DFT results

The neutral V(S) defect (6-fold site) in InAgS2 in R3m (periodic cell with 28 atoms) was studied in DSH, where its calculated widest gap near the Fermi level equals 1.585 eV and its calculated gap between filled and empty levels equals 1.585 eV. Measurements on undoped InAgS2 (chalcopyrite, I-42d) find a band gap of 1.91 eV (300 K, direct, unpolarised light, photoconductivity).
RuZrI6 in P31m was studied in DFT-HSE06, where its calculated widest gap near the Fermi level equals 2.449 eV and its calculated gap between filled and empty levels equals 2.449 eV.
Within DFT-HSE06, the Ga(Zn) defect (next to 2 S and 2 Se) in Zn3Cd2S2Se3 in Imm2 (1/9 substitution) is found to have a calculated widest gap near the Fermi level of 1.684 eV and a calculated gap between filled and empty levels of 0.000 eV.
Ge substituting for C in SrMgC2O6 in R-3 (1 in 8) was studied in DFT-HSE06, where its calculated widest gap near the Fermi level equals 5.872 eV and its calculated gap between filled and empty levels equals 5.872 eV.
Within DFT-PBEsol, a neutral K vacancy in K2PtTe2 in C2/m (35-atom cell) is found to have a calculated widest gap near the Fermi level of 0.740 eV and a calculated gap between filled and empty levels of 0.000 eV.
The Sb(Se) defect (site 1 of 3) in AgLa3SiSe7 in P6_3 (1/28 substitution) was studied in vdW-DF2, where its calculated widest gap near the Fermi level equals 1.271 eV and its calculated gap between filled and empty levels equals 0.000 eV.
Within DFT-PBEsol, Ga3InP4 in Amm2 is found to have a calculated widest gap near the Fermi level of 1.021 eV and a calculated gap between filled and empty levels of 1.021 eV.
Within HSE12, WMo3Se4Te4 in Pmm2 is found to have a calculated widest gap near the Fermi level of 1.387 eV and a calculated gap between filled and empty levels of 1.387 eV.
Within DFT-PBEsol, the Ir(Rh) defect in RhYSr3O6 in R-3c (1/4 substitution) is found to have a calculated widest gap near the Fermi level of 1.976 eV and a calculated gap between filled and empty levels of 1.976 eV.
Within TPSSh, the neutral Sn(i) defect in Sn2CdPbSe4 in Pm (periodic cell with 32 atoms) (remark: doubtful: the cells may differ in a second way, such as a distortion that only some of them made, so their differences needn't come from the stated change) is found to have a calculated widest gap near the Fermi level of 0.402 eV and a calculated gap between filled and empty levels of 0.402 eV.
Within DFT-HSE06, the neutral H(i) defect in Zn4HgCdS6 in P3m1 (periodic cell with 36 atoms) is found to have a calculated widest gap near the Fermi level of 1.312 eV and a calculated gap between filled and empty levels of 0.000 eV.
The Sb(Cd) defect in ZnCdMg2Se4 in P3m1 (1/4 substitution) was studied in DFT (LDA) (remark: doubtful: the moment doesn't fit the electron count, so bands are partly filled on this k-mesh), where its calculated widest gap near the Fermi level equals 0.419 eV and its calculated gap between filled and empty levels equals 0.000 eV.
Within DFT (LDA), AlGa3P4 in I-42m is found to have a calculated widest gap near the Fermi level of 1.511 eV and a calculated gap between filled and empty levels of 1.511 eV.
Within DFT-HSE06, the neutral V(Cd) defect (site 4 of 4) in ZnCd4Te5 in Cm (periodic cell with 30 atoms) is found to have a calculated widest gap near the Fermi level of 1.599 eV and a calculated gap between filled and empty levels of 0.000 eV. Experiment gives Cd0.8Zn0.2Te (alloy, F-43m) an optical gap of 1.57 eV (300 K, transmission cut-on energy, optical transmission).
Within DD-r2SCANH, the neutral V(As) defect in monazite-type LaAsO4 in P2_1/c (periodic cell with 24 atoms) is found to have a calculated widest gap near the Fermi level of 4.781 eV, a calculated gap between filled and empty levels of 4.781 eV, a net spin moment of the cell of 1 μB and a largest spin moment on one atom of 0.395 μB.
Within r2SCAN0, the Ge(In) defect (site 3 of 4) in In4TeS3 in Pm (doped with 6.25% germanium) (remark: doubtful) is found to have a calculated widest gap near the Fermi level of 1.517 eV.
Within HISS, N substituting for O (site 1 of 3) in FeSeO4 in Pmn21 (12.5% N) (remark: not the ground state; doubtful) is found to have a calculated widest gap near the Fermi level of 3.221 eV.
Within DFT-HSE06, the Re(In) defect in zinc-blende InAs in F-43m (doped with 12.5% rhenium) is found to have a calculated widest gap near the Fermi level of 0.440 eV and a calculated gap between filled and empty levels of 0.000 eV. Experimentally, undoped InAs (F-43m) has a band gap of 0.35 eV (298 K).
ZnCdSeTe in Pm was studied in DFT-HSE06, where its calculated widest gap near the Fermi level equals 1.571 eV and its calculated gap between filled and empty levels equals 1.571 eV.
Within DFT-r2SCAN, the Se(I) defect in vacancy-ordered double perovskite Cs2TeI6 (1/24 substitution) is found to have a calculated widest gap near the Fermi level of 1.423 eV and a calculated gap between filled and empty levels of 0.000 eV. In experiments on undoped Cs2TeI6 (Fm-3m), the band gap is 1.5 eV (indirect).
La substituting for Sr in SrPb3Te4 in Cmmm (1 in 4) was studied in DFT-HSE06, where its calculated widest gap near the Fermi level equals 1.469 eV and its calculated gap between filled and empty levels equals 0.000 eV.
Within DFT-HSE06, the Pt(Mg) defect (site 2 of 2) in Mg2SiO4 in P-3m1 (doped with 12.5% platinum) is found to have a calculated widest gap near the Fermi level of 2.896 eV, a calculated gap between filled and empty levels of 2.896 eV, a net spin moment of the cell of 2 μB and a largest spin moment on one atom of 1.342 μB. As measured, undoped Mg2SiO4 (forsterite, Pnma) has a band gap of 8.7 eV (300 K, normal-incidence specular reflectance).
Si substituting for Sb (next to 4 Ga) in Ga3AlPSb3 in Amm2 (1 in 12) was studied in DFT-r2SCAN, where its calculated widest gap near the Fermi level equals 0.354 eV and its calculated gap between filled and empty levels equals 0.000 eV.
ZnSiO3 in Ibam was studied in DFT-HSE06 (remark: doubtful: a label or description may not fit the structure that was computed), where its calculated widest gap near the Fermi level equals 5.376 eV and its calculated gap between filled and empty levels equals 5.376 eV.
Within DFT-r2SCAN, W substituting for Zn in ilmenite-type ZnSnO3 in R-3 (1 in 8) is found to have a calculated widest gap near the Fermi level of 1.486 eV and a calculated gap between filled and empty levels of 0.382 eV. When undoped ZnSnO3 (R-3) is measured, the optical gap is 3.7 eV (at an unstated temperature, by optical absorption).
The As(S) defect in Zn5SSe3Te in R3m (1/4 substitution) was studied in DFT-HSE06, where its calculated widest gap near the Fermi level equals 1.632 eV and its calculated gap between filled and empty levels equals 0.000 eV.
Within BEEF-vdW, the neutral V(In) defect (next to 2 As and 2 P) in GaIn4P4As in I-4m2 (periodic cell with 30 atoms) is found to have a calculated widest gap near the Fermi level of 0.386 eV and a calculated gap between filled and empty levels of 0.000 eV.
Within DFT-r2SCAN, BaSe2S in P-42_1m is found to have a calculated widest gap near the Fermi level of 1.315 eV and a calculated gap between filled and empty levels of 1.315 eV.
The Br(O) defect in rock-salt SrO (1/16 substitution) was studied in DFT-HSE06, where its calculated widest gap near the Fermi level equals 4.458 eV and its calculated gap between filled and empty levels equals 0.000 eV. Experiment gives undoped SrO (NaCl type, Fm-3m) a band gap of 6.0 eV (approximate).
The C(N) defect (site 1 of 4) in Sn3Ge2SiN8 in R3m (1/32 substitution) was studied in r2SCAN+D3(BJ), where its calculated widest gap near the Fermi level equals 0.662 eV and its calculated gap between filled and empty levels equals 0.000 eV.
Within HISS, the Fe(Ni) defect in NiSe2O5 in C2/c (1/4 substitution) (remark: doubtful) is found to have a calculated widest gap near the Fermi level of 4.388 eV.
Within DFT-r2SCAN, the neutral V(Cl) defect in InHgTlCl6 in P312 (periodic cell with 27 atoms) is found to have a calculated widest gap near the Fermi level of 1.337 eV and a calculated gap between filled and empty levels of 0.755 eV.